Formula, Space group, Case, Functional, Remark, Result, experimental value
(11-20) trigonal Al3 As4 Ga1 surface, "P-3m1, #164", 7.5 Å thick film, GGA-PBEsol, -, average nearest-neighbor distance 2.577 Å; separation of the film's two opposite outermost atomic planes 6.898 Å; minimum nearest-neighbour distance 2.565 Å, -
ilmenite-type zinc metagermanate, "R-3, #148", "silicon incorporated on the germanium sublattice, 1/8 substitution", HSE06@PBE, -, calculated widest DOS gap near the Fermi level E_F 4.051 eV; calculated E_gap (HOMO-LUMO) 4.051 eV, -
B2 FeRh, Pm-3m, "(110) surface, 8.5 Å film", GGA-PBEsol, -, net magnetic moment μ 2.1 μ_B/atom, -
(001) rutile-type ruthenia surface, -, 4.6 Å thick film, GGA-PBEsol, -, average nearest-neighbor distance 1.863 Å; separation of the film's two opposite outermost atomic planes 2.947 Å; minimum nearest-neighbour distance 1.841 Å, -
monoclinic Al1 N4 Sc3, "C2/m, #12", -, DFT-LDA, -, calculated energy gap 0.2 eV, -
HfTiGe2Si2, C2, "(100) surface, 4.4 Å film", GGA-PBE, -, vacuum work function 4.2 eV, -
zinc-blende CdS, F-43m, -, GGA-PBEsol, -, calculated energy gap 1.0 eV, "band gap = 2.4 eV (zincblende, 300 K, direct)"
ZnO, F-43m, -, r2SCAN meta-GGA, -, mean atomic volume 12 Å³/atom, "ZnO (P63mc): volume = 11.90 Å³/atom (293 K, diffraction)"
(100) orthorhombic C1 N4 Si2 surface, "Aea2, #41", 5.5 Å thick film, PBE0@PBE, -, conduction band minimum below the vacuum level 2.0 eV, -
orthorhombic Cs2 Cu1 Nb1 Se4, "Fddd, #70", -, GGA-PBEsol, -, mean atomic volume 32 Å³/atom, "volume = 33.39 Å³/atom (293 K, diffraction)"
HfTaAlC, P-3m1, "In substituting for Al, 1 in 8", GGA-PBEsol, doubtful: it includes the strain energy of another functional's geometry, energy of substitution 0.2 eV, -
beta-GaS, P63/mmc, "sheet, 2 layers", PBE+D3, -, E_vac − E_VBM 5.8 eV, GaS (P63/mmc): ionisation energy = 6.5 eV
(11-20) rhombohedral Al1 Ga1 Sb2 surface, "R3m, #160", 4.3 Å thick film, GGA-PBEsol, -, average nearest-neighbor distance 2.613 Å; separation of the film's two opposite outermost atomic planes 2.790 Å; minimum nearest-neighbour distance 2.601 Å, -
β-beryllium monoxide, -, "neutral beryllium vacancy, 32 atoms per supercell", r2SCAN meta-GGA, -, cell spin magnetic moment 2 μB; maximum atom-resolved spin moment 0.403 μB, -
Nb2CN, Pnnm, -, GGA-PBE, -, mean atomic volume 11 Å³/atom, -
(11-20) trigonal Cd1 S2 Zn1 surface, "P3m1, #156", 5.9 Å thick film, HSE06@PBE, -, calculated E_g^dir 3.265 eV, -
cubic Co2 Zr1, "Fd-3m, #227", "molybdenum incorporated on the cobalt sublattice, 25% Mo doping", GGA-PBEsol, -, unit cell dimension a 7.014 Å; average nearest-neighbor distance at the 6-coordinate dopant site 2.442 Å; relative change in volume per atom 9.157 %, -
tetragonal Hg5 S4 Te1, "I-4m2, #119", -, PBEsol+D3(BJ), -, ΔE_f -0.2 eV atom⁻¹, -
rhombohedral O6 Ti1 Y3, "R3, #146", -, GGA-PBE, -, mass per unit volume 5.036 g/cc; average nearest-neighbor distance 2.135 Å; unit cell dimension a 5.658 Å; cell parameter along the c axis 14.65 Å; mean Y–neighbor distance (6 nearest neighbors) 2.291 Å; mean Ti–neighbor distance (6 nearest neighbors) 2.100 Å, -
orthorhombic Ni2 Pd4 Si3, "Amm2, #38", -, GGA-PBEsol, -, incompressibility 207 GPa, -
rhombohedral Ge3 N8 Si3, "R3, #146", "carbon incorporated on the nitrogen sublattice (next to 3 Si), 1/16 substitution", AM05, -, cell spin magnetic moment 1 μB; maximum atom-resolved spin moment 0.328 μB, -
rhombohedral Mo1 Se1 Te1, "R3m, #160", "2D form, 1L", DFT-LDA, doubtful, harmonic mean of the directional hole effective masses 0.817 m0, -
monoclinic Sb4 Se3 Te3, "C2/m, #12", -, r2SCAN+rVV10, -, calculated E_gap (HOMO-LUMO) 0.150 eV, -
B20 cobalt monogermanide, -, -, GGA-PBE, -, mean atomic volume 12 Å³/atom, -
(010) orthorhombic Be1 S2 Se1 Zn2 surface, "Imm2, #44", 5.6 Å thick film, PBE0@PBE, -, calculated E_g^dir 4.291 eV, -
(100) tetragonal Ga1 In1 Te5 surface, "I-4, #82", 11.9 Å thick film, GGA-PBEsol, -, average nearest-neighbor distance 2.693 Å; separation of the film's two opposite outermost atomic planes 10.77 Å; minimum nearest-neighbour distance 2.585 Å, -
trigonal Ba3 Nb2 O9 Sr1, "P-3m1, #164", "molybdenum incorporated on the niobium sublattice, 1/4 substitution", GGA-PBE, doubtful, cell spin magnetic moment 1 μB; maximum atom-resolved spin moment 0.405 μB, -
delafossite CuInO2, R-3m, "neutral O vacancy, 28-atom cell, from the pure elements", GGA-PBEsol, -, E_form 3.7 eV, -
orthorhombic Si2 Ti1 Zr1, "Pmn2_1, #31", "neutral titanium vacancy, 32-atom supercell, elemental reference states", GGA-PBE, -, E_form 3.2 eV, -
trigonal Al2 As1 In1 P2, "P3m1, #156", "lead incorporated on the indium sublattice, 1/4 substitution", HSE06 hybrid DFT, -, calculated E_gap (HOMO-LUMO) 0.000 eV, -
lead monosulfide, -, "(110) thin film, film thickness ~8 Å", DFT-LDA, -, E_vac − E_VBM 4.9 eV, -
LuScSi2O7, C2, "P substituting for O (site 3 of 4), 1 in 21", r2SCAN+rVV10, -, cell spin magnetic moment 1 μB; maximum atom-resolved spin moment 0.316 μB, -